First-principles data

In5 Sb3 Sn1 Te1 in P1, No. 1; PET-OMat-S (machine-learned potential); average volume per atom: 37.2 Å3/atom
F6 In2 Zr1 in P-3m1, No. 164, under biaxial strain of -3.6% in the (0001) plane; r²SCAN+rVV10; perpendicular strain ε⊥ along the (0001) normal: 3.696 %
InAl2BAs4 in Amm2; GGA-PBEsol; lowest optical-branch frequency at the BZ center (negative for an imaginary mode): 35.01 cm^-1
dolomite CaMgC2O6 in R-3, No. 148; HISS (remark: without LO-TO splitting); maximum zone-center phonon frequency (no LO-TO splitting): 1540 cm^-1 [experimental value: highest zone-centre phonon = 1441 cm⁻¹ (295 K, Raman)]
Cl6 K2 La1 Rb1 in R3, No. 146; r²SCAN; formation energy from the elements: -2.45 eV atom⁻¹
Ca1 Ir1 Ni1 P2 in I-4m2, No. 119; MACE-MPA-0 (machine-learned potential); formation energy from the elements: -0.77 eV atom⁻¹
Ag3 Eu1 Ga1 in I4mm, No. 107; HSE (remark: doubtful: it relaxed to a cell whose proportions differ from the given one's by over 8%); formation energy from the elements: -0.21 eV atom⁻¹
Mg1 O3 Zn2 in P31m, No. 157; HSE; calculated bandgap energy: 3.25 eV [experimental value: Mg1 O3 Zn2 (alloy, P63mc): band gap = 3.99 eV (film, optical transmission)]
C1 N2 V1 W2 in C2, No. 5; PBEsol+DMFT; maximum long-time d-shell magnetic moment in the paramagnetic phase: 0.156 μB; maximum short-time (τ = 0) d-shell moment: 1.702 μB; m*/m_band: 1.131
disilicon dinitride oxide (Si2N2O) in Cmc2_1, No. 36, under biaxial strain of -4.5% in the (010) plane; r²SCAN; length of lattice vector a: 8.485 Å; length of lattice vector b: 5.598 Å; c lattice constant: 4.638 Å; mass density: 3.021 g/cm^3; average nearest-neighbor distance: 1.642 Å; smallest first-neighbour distance of silicon: 1.609 Å [experimental value: Si2N2O (Cmc21): a = 8.871, b = 5.491, c = 4.85 Å (diffraction, on the paper's own axes); unstrained Si2N2O (sinoite, Cmc21): density = 2.84 g/cm³ (calculated from X-ray cell)]
ordered AlP0.75As0.25 in Pmm2, No. 25; GGA-PBEsol (remark: without LO-TO splitting); maximum zone-center phonon frequency (no LO-TO splitting): 434 cm^-1
Cl2 Mn1 O2 Sr2 in I4/mmm, No. 139, +0.8% [001] uniaxial strain; PET-OMat-S (machine-learned potential) (remark: without LO-TO splitting); maximum zone-center phonon frequency (no LO-TO splitting): 502 cm^-1
Pb3 S2 Se3 Sn2 in R3m, No. 160, under biaxial strain of -1% in the (11-20) plane; r²SCAN; c lattice constant: 52.30 Å; mass density: 7.066 g/cm^3; average nearest-neighbor distance: 2.965 Å; smallest first-neighbour distance of selenium: 2.987 Å; longest Se–X distance (X = first-shell neighbor): 3.084 Å; perpendicular strain ε⊥ along the (11-20) normal: 0.297 %
In2SnI4 in C2/m; GGA-PBEsol (remark: without LO-TO splitting); maximum zone-center phonon frequency (no LO-TO splitting): 114 cm^-1
Ba1 Hf3 Se8 Sr1 in Cm, No. 8, constrained to the BaSrHf3S8 lattice; HSE; calculated bandgap energy: 1.71 eV
Cu1 O6 Y3 in P2/m, No. 10; r²SCAN+D3(BJ); average electronic part of the relative permittivity: 5.157; orientationally averaged refractive index in the long-wavelength limit: 2.271
Zr3NbO8 in P-43m; MACE-MPA-0 (machine-learned potential); longitudinal wave velocity of the polycrystalline aggregate: 6.801 km/s; transverse sound velocity vt of the polycrystalline aggregate: 2.857 km/s; Debye characteristic temperature from elastic data: 425.4 K
Cu3 In4 Ti1 in P4/mmm, No. 123; MS-PBEl; average volume per atom: 17.3 Å3/atom
B8 beryllium telluride; r²SCAN; DOS within ~0.2 eV of EF: 0.141 states/eV per atom; E − EZB: 568.4 meV/atom
Ir1 Rb1 S2 in R-3m, No. 166; r²SCAN; harmonic mean of the directional hole effective masses: 0.859 m0
Ag2 Hg1 Sn1 Te4 in I-42m, No. 121; LDA (remark: doubtful: it includes the strain energy of another functional's geometry); formation energy from the elements: -0.07 eV atom⁻¹
Cs1 I3 V1 in P6_3/mmc, No. 194; LDA+U (remark: not the ground state); net spin moment: 0.60 μ_B/atom
Pb2AlNbO6 in P4/mmm; MACE-MPA-0 (machine-learned potential); bulk modulus: 166 GPa
ordered TiPtSi0.25Ge0.75 in P-43m, No. 215; mBEEF; average volume per atom: 17.0 Å3/atom